Simulation summary

compound  symmetry  case  method  remark  highest Γ-point phonon frequency [cm^-1]  experimental value
K2NiF4-type strontium orthotitanate  -  +1.5% equibiaxial strain in (110), other strain components zero  PBEsol  without LO-TO splitting  531  unstrained Sr2TiO4 (I4/mmm): highest zone-centre phonon 578 cm⁻¹ (powder, Raman)
Bi2Ba2O5  P4/mmm, no. 123  -  PBEsol  without LO-TO splitting  572  -
Ga2In3P4Sb  R3m, no. 160  -0.8% biaxial strain parallel to (0001)  PBEsol  without LO-TO splitting  353  -
Z phase (CrTaN)  -  +0.5% biaxial strain parallel to (100)  r2SCAN  without LO-TO splitting  584  -
BiAgMgSr  F-43m, no. 216  -  LDA  without LO-TO splitting  148  -
AlIrS  Pmn21, no. 31  -  MACE-MPA-0 (machine-learned potential)  without LO-TO splitting  328  -
Pd4YMg3  P4/mmm, no. 123  -  PET-OMAD-S (machine-learned potential)  without LO-TO splitting  288  -
B2Cl3I3  Pm  at 1.5 GPa  r2SCAN+D3(BJ)  without LO-TO splitting  916  -
CuPt4  I4/m  -  PBEsol  without LO-TO splitting  188  -
RbPBr6  C2/m, no. 12  +3% biaxial strain parallel to (001)  LDA  without LO-TO splitting  348  -
Zn2NiCoZr2Sc2  I4mm, no. 107  under 4 GPa  PET-OMat-S (machine-learned potential)  without LO-TO splitting  260  -
silver trifluoride  P6322, no. 182  -  MACE-MPA-0 (machine-learned potential)  without LO-TO splitting  438  -
NiRuMo2  P4/mmm, no. 123  -  BEEF-vdW  without LO-TO splitting  229  -
Sc2RuFe  P4/mmm  -  r2SCAN  doubtful; without LO-TO splitting  309  -
KNa2PO4  I-42m  -  PET-OMAD-S (machine-learned potential)  without LO-TO splitting  968  -
Ba2RuZnO6  Fm-3m  -  CHGNet 0.3.0 (machine-learned potential)  not the ground state; without LO-TO splitting  659  -